Calculated properties

Formula & Space group & Case & measured & Functional & Remark & Result \\
\hline
MnFe2Ni & P4/mmm & - & - & PBE & doubtful & density of states within about 0.2 eV of the Fermi level 1.068 states/eV per atom; mean Fermi velocity 3.144 10⁵ m/s; spin polarisation near the Fermi level 8.82 %; largest spin moment on one atom 1.663 μB \\
HfZrSe2Te2 & P2/m & sheet, 1 layer & - & PBE+D3(BJ) & - & energy of formation -0.96 eV/atom \\
LiAl & R-3m & neutral vacancy on the Al sublattice, biaxially strained by +2% in the (111) plane, cell of 32 atoms & - & PBEsol & - & mean outward shift of the defect site's first shell of neighbours -0.218 Å; largest shift of a host atom 0.528 Å \\
NbSSe & - & Ta at the Nb position in a sheet, in-plane strain εxx = εyy = +1%, 25% Ta & - & r²SCAN & doubtful & work function 5.79 eV \\
Mg6SiGe2 & Immm & (001) surface, 13.5 Å film & - & PBE & - & electron affinity 3.12 eV \\
Sc4SeTeS4 & - & free-standing 2D crystal & - & PBE & doubtful & electron affinity 4.93 eV \\
SnPtSe4 & P2/m & free-standing 2D crystal, 1L & - & WC & - & ionization energy 5.44 eV \\
W2CSi & P63/mmc & neutral native C interstitial, 32-atom host supercell, chemical potentials taken from the elemental phases & - & SevenNet-0 (machine-learned potential) & doubtful: it relaxed to a cell whose proportions differ from the given one's by over 8% & defect formation energy 1.48 eV \\
SnSi7C8 & R3m & - & - & PBEsol & - & lattice constant a 3.140 Å; lattice constant c 61.85 Å \\
MgO & - & (110) film, about 12 Å thick & - & HSE06@PBE & - & theoretical smallest direct gap 3.714 eV \\
CoNi3Si4 & Pm & Mn at the Co position, ε_biaxial = +2%, strain plane (100) in the ordered-cell basis, doping level 1/4 & - & PBEsol & - & lattice constant a 5.058 Å; lattice constant b 3.304 Å; lattice constant c 5.738 Å; mean distance from the doped site to its 10 nearest neighbours 2.478 Å; change in volume per atom 0.233 % \\
SnSe2 & P6222 & - & SnSe2 (P-3m1): formation enthalpy -121.34 kJ/mol, or -0.41919 eV/atom & PBE+D3 & doubtful: it includes the strain energy of another functional's geometry & energy of formation -0.08 eV/atom \\
(100) Mg2SnSiN4 surface & I-4 & 7.1 Å thick layer & - & LDA & doubtful: it includes the strain energy of another functional's geometry & surface energy 3.18 J/m2 \\
InAlAsSb & P3m1 & Ge at the In position, 1 out of 9 & - & SevenNet-l3i5 (machine-learned potential) & - & substitution energy 0.81 eV \\
(100) RuFe2 surface & Fmmm & 5.7 Å thick layer & - & PET-OMat-S (machine-learned potential) & - & surface energy 2.52 J/m2 \\
CaCu5-type YNi5 & - & - & - & r²SCAN & - & net moment 0.30 μB/atom \\
SiO2 & - & (001) film, about 9 Å thick, with Se for the outermost O & - & HSEsol & - & electron affinity 3.74 eV \\
SiGeCO6 & P2 & - & - & r²SCAN & - & mean electron mass 0.62 m_e \\
SnSi4Ge5 & Cm & neutral Si vacancy (site 3 of 4), 30-atom cell, from the pure elements & - & PBE & doubtful: it includes the strain energy of another functional's geometry & defect formation energy 1.99 eV \\
Ge2Se3S & Cm & - & - & PBE+D3(BJ) & - & energy of formation -0.23 eV/atom \\
(11-20) AgCu surface & P3m1 & 4.1 Å thick layer & - & r²SCAN & - & density of states within about 0.2 eV of the Fermi level 0.266 states/eV per atom \\
Y4NiPt3Sb4 & P-43m & - & - & r²SCAN+rVV10 & - & longitudinal speed of sound in a polycrystal 4.511 km/s; transverse speed of sound in a polycrystal 2.496 km/s; elastic Debye temperature 291.5 K \\
Ge & Ia-3 & - & Ge (Fd-3m): volume 22.63 Å³/atom (diffraction) & PBE & - & volume 22.6 Å³/atom \\
TiSnS4 & Imma & (110) surface, 7.6 Å film & - & PET-OMat-S (machine-learned potential) & - & surface energy 0.27 J/m2 \\